Simulation summary

compound; symmetry; case; method; remark; result; expt.
C20H14S2; P21/c; at 2 GPa; r2SCAN+D3(BJ); -; volume 8.8 Å³ per atom; C20H14S2 (P21/c) at ambient pressure: volume = 10.11 Å³/atom (93 K, diffraction)
BaLa₂FeS₅; I4/mcm; ferromagnetic (101) planes stacked antiferromagnetically; HSE06 hybrid DFT; -; net magnetization 0.00 μB per atom; -
OsP; Pnma; -; r2SCAN meta-GGA; -; formation energy per atom -0.23 eV/atom; -
RbMgCrI6; P312; -; DFT-LDA; -; net magnetization 0.33 μB per atom; -
TiVMo₂N₂; Amm2; -; r2SCAN meta-GGA; -; volume 11.8 Å³ per atom; -
MoRe₂B₄; Immm; -; PET-OMat-S (machine-learned potential); -; "shear modulus (VRH average) 161.8 GPa; Hill-averaged Young's modulus 416.3 GPa; Poisson's ratio (Voigt–Reuss–Hill average) 0.286; v_L (polycrystal) 6.533 km s⁻¹; v_t (polycrystal) 3.575 km s⁻¹; θ_D from the mean sound velocity 558.7 K"; -
Ti2VAu; P4/mmm; -; GGA-PBEsol; -; "v_L (polycrystal) 4.951 km s⁻¹; v_t (polycrystal) 2.359 km s⁻¹; θ_D from the mean sound velocity 317.4 K"; -
Cs₃Ag₂Cl₃IBr; I4̄m2; -; B1WC; -; computed E_g 2.76 eV; -
C₁₄H₄S₁₂; P1̄; -; DD-r2SCANH; -; computed lowest direct band-gap energy E_dir 2.716 eV; -
Cu₃BiS₄; P4̄3m; -; r2SCAN meta-GGA; -; volume 20.2 Å³ per atom; -
Nb6C5N; P-31m; -1% biaxial strain in the (0001) plane; GGA-PBEsol; -; "density of states within about 0.4 eV of the Fermi energy 0.433 states/eV per atom; strain energy E_s 4.722 meV per atom; mean in-plane stress (negative in compression) -6.319 GPa"; -
Pb₅Bi₂OSe; P4/mmm; -; MACE-MPA-0 (machine-learned potential); -; "shear modulus (VRH average) 14.25 GPa; Hill-averaged Young's modulus 38.71 GPa; stiffness matrix element C11 77.55 GPa; stiffness matrix element C12 33.32 GPa; stiffness matrix element C13 27.78 GPa; stiffness matrix element C33 76.45 GPa"; -
MgLa₄Ag₂Zn; R3̄m; uniaxial [0001] strain of +1%, laterally clamped; GGA-PBEsol; -; "density of states within about 0.2 eV of the Fermi energy 1.135 states/eV per atom; strain energy E_s 0.696 meV per atom; uniaxial stress (tension positive) 0.836 GPa"; -
Mg₂Au₃Ag₄; C2/m; under an applied pressure of 5 GPa; revTPSS; -; density of states within about 0.2 eV of the Fermi energy 0.236 states/eV per atom; -
Na₂LiTiCl₆; P3̄m1; -; GGA-PBEsol; without LO-TO splitting; top zone-centre optical mode 386 cm-1; -
HfTiSe₂Te₂; Cm; -; r2SCAN+D3(BJ); -; volume 26.5 Å³ per atom; -